Simulation summary

Compound, Symmetry, System, Theory, Remark, Calculated direct band gap [eV], measured
ZrRuN2, R-3m, +3.6% shear strain between [0001] and [1-100], HSE06@PBE, -, 1.766, -
NaPbI₃, Pm-3m, -, MS2, -, 1.222, -
BiTaO₄ (bismuth orthotantalate), I4₁/amd, -, PBE, -, 3.378, "BiTaO4 (P-1): band gap 3.06 eV (powder, UV-vis diffuse reflectance)"
SnSi₃, P-4m2, -, GW (G0W0 from LDA), -, 0.841, -
cubic lead(II) titanate, -, starting from the Pm-3m structure, r2SCAN, -, 1.946, -
SrCaZr₂O₆, Fm-3m, -, HSE06, -, 4.874, -
Hf2Ti2S4TeSe3, -, "sheet, +1.5% uniaxial strain along a shortest lattice vector", revPBE, -, 0.149, -
Li₂TaNbO₆, R3, -, mBJ, -, 4.431, -
HfZrSe₄, P-4m2, -, HSE06@PBE, -, 1.252, -
Ga₄Te₂SeS, -, two-dimensional structure, GLLB-SC, -, 2.481, -
cubic barium zirconium oxide, Pm-3m, (111) in-plane biaxial strain of +1%, PBEsol, -, 3.162, "unstrained BaZrO3 (cubic perovskite, Pm-3m): smallest direct gap 5.3 eV (Gamma-Gamma)"
cubic zirconium(IV) oxide, -, -, GW (G0W0 from PBE), -, 5.270, "ZrO2 (monoclinic, P21/c): smallest direct gap 5.3 eV (electron energy loss spectroscopy)"
Sr₂HfPbO₆, I4/m, -, HSE06@PBE, -, 4.169, -
SnO (tin(II) oxide), Pmn2₁, uniaxial strain ∥ [001]: -2%, revPBE+D3(BJ), doubtful: it relaxed to a cell whose proportions differ from the given one's by over 8%, 1.680, unstrained SnO (P4/nmm): smallest direct gap 2.27 eV
Cs₂CdPbBr₆, P4/mmm, (100) in-plane biaxial strain of -1.5%, r2SCAN, -, 2.293, -
Ga₃AsP₂O₁₂, C2, (100) in-plane biaxial strain of -0.8%, HSE06@PBE, -, 6.015, -
TlGaSeTe, C2, -, HSE06@PBE, -, 0.998, -
InGaN2, P3m1, -, HSE06, -, 1.433, "In0.5Ga0.5N (alloy, wurtzite, P63mc): band gap 1.75 eV (film, 295 K, optical absorption)"
Sc2In2GaN5, Cm, -, MS2, -, 2.134, -
CdZn₃S₃Se, P3m1, (0001) in-plane biaxial strain of +3%, PBE+D3(BJ), -, 1.388, -
MgCdSn₂P₄, I-4, -, PBEsol, -, 0.866, -
BaAg₂SnSe₄, I222, -, WC, doubtful: the gap is so narrow that the bands may be crossed or inverted, 0.357, -
PbSbAsO₆, P312, (0001) in-plane biaxial strain of -1.2%, HSE06, -, 3.851, -
cuprite red copper oxide, -, -, HSE06, -, 2.085, band gap 2.17 eV (0 K)